Computed values

At the PBEsol level, K2CuCl4 (P4/mmm) (remark: not the ground state) shows a largest on-site spin moment of 0.467 Bohr magnetons.
At the PBE level, Mn3GeC2 (P63/mmc) shows a formation enthalpy of 0.0 eV atom⁻¹.
At the GFN1-xTB (tight binding) level, Ga3Al3P5As (P3m1) (+0.5% biaxial strain in the (0001) plane) shows a ΔE vs. the undeformed cell of 0.492 meV atom⁻¹ and a mean biaxial stress (tension positive) of 0.715 GPa.
According to PBEsol, ScIn3O6 (R3) (+3% biaxial strain in the (0001) plane) has a mean biaxial stress (tension positive) of 8.982 GPa.
According to PBE0, Na2MnCl4 (Pbam) (spins alternating (010) planes) has a calculated band-gap energy of 5.9 eV.
At the rSCAN level, ScYN2 (P4/mmm) shows a calculated band-gap energy of 0.3 eV.
At the HSE06@PBE level, diarsenic tritelluride (C2/m) shows a calculated direct band gap of 0.803 eV. Measurements on it find a band gap of 1.0 eV (monoclinic, 0 K).
At the r²SCAN level, ordered Sn0.25Si0.75C (Amm2) (-0.8% uniaxial strain along [100]) shows a cell volume per atom of 12 A^3/atom.
According to PET-OMAD-S (machine-learned potential), Ti3Nb3C4 (P3m1) has a cell volume per atom of 13 A^3/atom.
At the SevenNet-0 (machine-learned potential) level, KLiSO (P3m1) shows a cell volume per atom of 22 A^3/atom.
According to SevenNet-l3i5 (machine-learned potential), L10 NiPt (P4/mmm) has a cell volume per atom of 13 A^3/atom.
At the rev-vdW-DF2 level, CdCl2-type cobaltous chloride shows a cell volume per atom of 20 A^3/atom. Experiment gives CoCl2 (R-3m) a volume of 21.09 Å³/atom (diffraction).
According to Stillinger-Weber (force field), CdZn6Se3Te4 (R3m) (+3% biaxial strain in the (0001) plane, other dimensions held) has a ΔE vs. the undeformed cell of 20.39 meV atom⁻¹ and a mean biaxial stress (tension positive) of 3.802 GPa.
At the PBEsol level, GaSc5N6 (Cm) (remark: doubtful: it includes the strain energy of another functional's geometry) shows a formation enthalpy of -1.7 eV atom⁻¹.
According to RPBE, BaCd (Pm-3m) has a N(E) within ~0.2 eV of E_F of 0.799 states/eV per atom and an average v_F of 5.616 10⁵ m/s.
According to r²SCAN, WMoIrPt (Pmm2) (-2% uniaxial strain along [001]) (remark: doubtful) has a ΔE vs. the undeformed cell of 9.672 meV atom⁻¹.
At the PBE level, ordered Ba0.5Ca0.5TiO3 (P4/mmm) (at 8 GPa) shows a cell volume per atom of 12 A^3/atom.
At the HSE06@PBE level, a sheet of ordered Hf0.5Zr0.5S2 shows an electron affinity χ of 4.9 eV.
At the PBE level, molybdenum(IV) selenide (Pa-3) (on the lattice of RuSe2) shows a N(E) within ~0.4 eV of E_F of 0.767 states/eV per atom, a DOS spin polarization near E_F of -0.14 % and a largest on-site spin moment of 0.880 Bohr magnetons.
At the PBEsol level, vacancy-ordered double perovskite cesium hexachloroplatinate(IV) (Fm-3m) (-1.5% biaxial strain in the (001) plane) shows a softest optical mode frequency at q = 0 (negative if unstable) of 48.87 cm^-1, a mean electronic dielectric constant ε_∞ of 3.306 and a long-wavelength index of refraction (isotropic average) of 1.818. When Cs2PtCl6 (Fm-3m) is measured, the refractive index is 1.757 (on a powder).
According to PBEsol, CsPbSnBr5 (Fmmm) has a calculated direct band gap of 2.650 eV.
At the SevenNet-0 (machine-learned potential) level, Li3Cu (Pm-3m) shows a cell volume per atom of 15 A^3/atom.
According to HSE06, K2NiF4-type Sr2VO4 has a total magnetic moment per atom of 0.1 μB per atom.
At the rev-vdW-DF2 level, Ta5Pt3Si8 (Pm) shows a formation enthalpy of -0.3 eV atom⁻¹.
At the PET-MAD-S 1.6 (machine-learned potential) level, zinc germanium dinitride (Ima2) shows a softest optical mode frequency at q = 0 (negative if unstable) of -185.3 cm^-1.
According to PBEsol, PbGe (F-43m) has a cell volume per atom of 32 A^3/atom.
At the MACE-MPA-0 (machine-learned potential) level, MnFePt2Ni4 (C2/m) shows a polycrystalline shear modulus in the Voigt-Reuss-Hill approximation of 97.20 GPa, an E_VRH of 252.3 GPa, a Poisson's ratio ν_H in the Hill approximation of 0.298, a polycrystalline P-wave velocity of 5.310 km s⁻¹, a speed of sound (shear waves, polycrystal) of 2.848 km s⁻¹ and a Debye temperature derived from elastic moduli of 405.4 K.
According to PBE, BiSbAs2O10 (P-1) (-2% biaxial strain in the (100) plane) has an orientationally averaged effective hole mass (harmonic average) of 2.307 m₀, a ΔE vs. the undeformed cell of 5.414 meV atom⁻¹ and a mean biaxial stress (tension positive) of -2.688 GPa.
According to PBEsol, hexagonal diyttrium dioxide sulfide (+2% biaxial strain in the (11-20) plane) has a calculated band-gap energy of 2.6 eV. Measurements on unstrained Y2O2S (P-3m1) find a band gap of 4.7 eV.
According to PBE+U, Eu2Os3Ga10 (P4/mbm) has a largest on-site spin moment of 6.660 Bohr magnetons.
At the PBE level, Ti6TaVC4 (Cm) (at 9 GPa) shows a cell volume per atom of 12 A^3/atom.
At the RPBE level, Zr2VPd3Si3 (Amm2) shows a total magnetic moment per atom of 0.1 μB per atom.